First-principles data

With r2SCAN, we obtain for tetragonal Au4CaPt2 (space group I4/mmm, no. 139) a ρ_calc of 15.58 g/cm3, a decomposition energy ΔE_d (compound minus competing phases) of 39 meV/atom, an E_coh of 4.28 eV per atom and a D(E_F) of 0.38 per eV per atom.
With r2SCAN+rVV10, we obtain for hexagonal GaGeSr (space group P6_3/mmc, no. 194) a theoretical electronic band gap of 0.00 eV.
Calculations on the (101) surface of BaPd2Sb2 (space group P4/nmm) with r2SCAN yield a work function φ of 2.93 eV.
Calculations on 1H-CaAlSi (space group P-6m2) with linear response in r2SCAN yield an electron-phonon mass enhancement parameter λ at the r2SCAN level of 0.85.
With r2SCAN, we obtain for rhombohedral AlN2Ti (space group R-3m, no. 166) a ρ_calc of 4.79 g/cm3, a decomposition energy ΔE_d (compound minus competing phases) of 216 meV/atom, an E_coh of 6.03 eV per atom and a D(E_F) of 0.32 per eV per atom.
Calculations on rhombohedral SbSn5Te4 (space group R-3m, no. 166) with r2SCAN+rVV10, from the Fermi surface yield a ⟨ħω_p⟩ of 3.67 eV.
With BSE on r2SCAN, we obtain for cristobalite O2Si (space group P4_12_12, no. 92) a linear dichroism in O K-edge XAS of 0.229 Mb and a BSE depth of the lowest-energy O K-edge XAS peak below the CBM of -0.4 eV.
With r2SCAN, we obtain for cubic Fe12Mn17 (space group I-43m, no. 217) a B_0 of 95 GPa.
Calculations on orthorhombic BaMg2S3 (space group Cmcm, no. 63) with r2SCAN, of the electrons alone, at long wavelengths yield a refractive index anisotropy (Δn) of 0.020 and a refractive index (RI) of 2.166.
With r2SCAN, we obtain for orthorhombic GaO3Sc (space group Pnma, no. 62) a ρ_calc of 5.40 g/cm3, a decomposition energy ΔE_d (compound minus competing phases) of 56 meV/atom and an E_coh of 5.99 eV per atom.
With HSE06, we obtain for Ag2Ga2TeS3 (space group C2) a theoretical electronic band gap of 1.92 eV.
Calculations on orthorhombic GeH4 (space group P2_12_12_1, no. 19) with r2SCAN+D4 yield a ΔE_f of 0.10 eV per atom.
Calculations on cubic Ge3Sc4 (space group I-43d, no. 220) with HSE06 yield a phonon MFP at 50% of cumulative κ_L at 300 K from the HSE06 Boltzmann transport equation of 31.0 nm and a HSE06-BTE ratio of four-phonon to total scattering for heat-conducting modes at T = 300 K of 4.7 %.
With r2SCAN+rVV10, we obtain for AlOF (space group Pnma) a B_0 of 109 GPa.
With r2SCAN+rVV10, we obtain for CuMgInTe3 (space group I-42d) an average volume per atom of 31.0 A^3/atom.
With r2SCAN+rVV10, we obtain for monoclinic PbTe4Y2 (space group C2/m, no. 12) a ΔE_f of -1.30 eV per atom.
Calculations on triclinic Ba2O18Ru7 (space group P-1, no. 2) with r2SCAN yield a ρ_calc of 6.46 g/cm3, a decomposition energy ΔE_d (compound minus competing phases) of -4 meV/atom and an E_coh of 5.19 eV per atom.
With r2SCAN, we obtain for AlGeP (space group P3m1) a ρ_calc of 3.38 g/cm3, a decomposition energy ΔE_d (compound minus competing phases) of 63 meV/atom and an E_coh of 4.06 eV per atom.
Calculations on tetragonal AgGaTe4Zn2 (space group I-42m, no. 121) with r2SCAN+rVV10 yield a r2SCAN phonon thermal conductivity in the a direction at 300 K from Boltzmann transport theory of 4.52 W m⁻¹ K⁻¹, a κ_L along b at 300 K (r2SCAN, phonon BTE) of 4.52 W m⁻¹ K⁻¹, a κ_L,c(300 K) from DFT (r2SCAN) + phonon BTE of 4.22 W m⁻¹ K⁻¹, a Λ at κ_cum/κ_L = 0.5 (r2SCAN phonon BTE, 300 K) of 134.7 nm, an isotopically pure average lattice thermal conductivity at 300 K (r2SCAN, BTE) of 4.46 W m⁻¹ K⁻¹ and a four-phonon scattering rate of heat-carrying phonons normalized to their total rate at 300 K (Boltzmann equation, r2SCAN functional) of 22.5 %.
Calculations on chalcopyrite CdGeP2 (bands: hse06, direction: fastest, kelvin: 300, field: 100, length: 50, height: 0.45) with ensemble Monte Carlo (on r2SCAN's valleys corrected by HSE06, with an input set by hand) (remark: with an input chosen by hand) yield a transient electron drift velocity averaged over the initial 50 nm at 100 kV/cm of 4.16 10⁷ cm/s and a Monte Carlo electron mobility along the field of 3800 cm2/V·s.
With strained cells' levels (r2SCAN, without spin-orbit coupling), we obtain for K2ZnSe2 (space group Ibam) a DP constant for holes of 1.1 eV.
Calculations on orthorhombic BeCsDyTe3 (space group Cmcm, no. 63) with r2SCAN+rVV10 (remark: 4f levels left out) yield a theoretical electronic band gap of 1.59 eV.
Calculations on monoclinic Cu2HgS2Se2Sn (space group C2, no. 5) with HSE06 yield a theoretical smallest valence-to-conduction band separation at the same k-point of 0.59 eV, a ρ_calc of 5.98 g/cm3 and a decomposition energy ΔE_d (compound minus competing phases) of 4 meV/atom.
Calculations on tetragonal ordered In0.5Al0.5Sb (space group P-4m2, no. 115) with HSEsol yield an ε(0) of 13.0.
With Ziman's formula (on r2SCAN's electron-phonon coupling, with PBEsol's spin-orbit correction), we obtain for ZrAuGa (space group P-6m2) a temperature coefficient of the phonon-limited resistivity at 300 K (r2SCAN, with any spin-orbit correction) of 0.352 % per K.
With r2SCAN+rVV10, we obtain for the (01-15) surface of BaTh3As4 (space group R-3m) an E_surf of 1.06 J/m2.
With Meep, on r2SCAN, we obtain for SmCrO4 (space group I41/amd) a polarization extinction ratio (PER) of the wire grid at 248 nm of 18.1 dB and a pass-axis transmittance of the wire grid at 248 nm of 56 %.
With r2SCAN+rVV10, we obtain for Cu2ZnSiTe2S2 (space group C2) a ΔE_f of -0.40 eV per atom.
With r2SCAN, we obtain for rhombohedral MoV7 (space group R-3m, no. 166) a shear modulus of 30 GPa and an elastic modulus of 85 GPa.
With r2SCAN, we obtain for monoclinic Ca2Li3O6Sb (space group C2/m, no. 12) a B_0 of 81 GPa.
In the lab, As4Sr3 (Fdd2) shows a volume of 28.30 Å³/atom (diffraction). With first-order quasi-harmonic phonons in HSE06 (with r2SCAN's k-mesh correction), we obtain for orthorhombic As4Sr3 (space group Fdd2, no. 43) a HSE06 volume at 300 K including vibrational effects of 29.19 A^3/atom and a fraction of the positive expansion contribution compensated by NTE modes (mode Grüneisen parameter γ_i < 0) at 300 K, calculated with HSE06 of 0.00 %.
With r2SCAN, we obtain for monoclinic HgTe3Zn2 (space group Cc, no. 9) a r2SCAN phonon thermal conductivity in the a direction at 300 K from Boltzmann transport theory of 1.90 W m⁻¹ K⁻¹, a κ_L along b at 300 K (r2SCAN, phonon BTE) of 1.46 W m⁻¹ K⁻¹, a κ_L,c(300 K) from DFT (r2SCAN) + phonon BTE of 1.84 W m⁻¹ K⁻¹, a Λ at κ_cum/κ_L = 0.5 (r2SCAN phonon BTE, 300 K) of 109.9 nm, an isotopically pure average lattice thermal conductivity at 300 K (r2SCAN, BTE) of 1.75 W m⁻¹ K⁻¹ and a four-phonon scattering rate of heat-carrying phonons normalized to their total rate at 300 K (Boltzmann equation, r2SCAN functional) of 21.9 %.